{"formula": "calcite-type scandium borate", "case": "(10-14) surface plane", "xc": "r²SCAN", "E_surf [J/m2]": 0.96}
{"formula": "ordered Hg0.2Cd0.8S", "sg": "R3m", "xc": "HSE06, with r2SCAN's spin-orbit correction", "calculated bandgap of the PV cell absorber [eV]": 1.55}
{"formula": "Hg3ZnS4", "sg": "P-43m", "xc": "r²SCAN", "volumetric mass density [g/cc]": 6.81, "energy relative to competing phases [meV per atom]": 34, "crystal binding energy relative to isolated atoms [eV per atom]": 2.23}
{"formula": "FeCo6", "sg": "C2/m", "xc": "r²SCAN", "total magnetic moment per atom [μB per atom]": 2.05}
{"formula": "CaBi2O4", "sg": "C2/m", "xc": "r2SCAN+rVV10", "B_0 [GPa]": 56}
{"formula": "metaarsenic acid", "sg": "P-1", "xc": "r2SCAN+rVV10", "formation energy [eV per atom]": -1.19}
{"formula": "scheelite-type potassium pertechnetate", "xc": "HSE", "calculated smallest direct gap [eV]": 4.77}
{"formula": "rhombohedral Mn5Al8", "case": "(11-20) surface plane", "xc": "r²SCAN", "E_vac − E_F [eV]": 4.31}
{"formula": "Mn10Ge3Si3", "sg": "P-62m", "xc": "r²SCAN", "cell volume per atom [A^3/atom]": 13.3}
{"formula": "PrFe4B4", "sg": "P42/n", "xc": "r²SCAN", "shear strain at maximum shear stress [%]": 30, "ideal shear strength on the (001) plane along the a axis [GPa]": 19.2}
{"formula": "L12 ScIn3", "expt.": "volume 22.18 Å³/atom (diffraction)", "xc": "r²SCAN", "cell volume per atom [A^3/atom]": 22.7}
{"formula": "Ba4S3Cl", "sg": "Cmmm", "xc": "r²SCAN", "formation energy [eV per atom]": -2.38}
{"formula": "ordered In0.75Al0.25N", "sg": "Cm", "case": "(010) surface plane", "xc": "r²SCAN", "ionization energy [eV]": 5.50}
{"formula": "alpha-alumina", "xc": "derived from r2SCAN and from diffusion Monte Carlo on cohesion (with LDA's fixed nodes)", "DMC cohesive energy density [eV/Å³]": 0.760}
{"formula": "LiBC4N4", "sg": "P-43m", "expt.": "density 1.228 g/cm³ (cubic, calculated from X-ray cell)", "xc": "r²SCAN", "volumetric mass density [g/cc]": 1.22, "energy relative to competing phases [meV per atom]": 445, "crystal binding energy relative to isolated atoms [eV per atom]": 5.76}
{"formula": "Mn3CuAl4", "sg": "Pmmm", "case": "(111) surface plane", "xc": "r²SCAN", "E_surf [J/m2]": 1.67}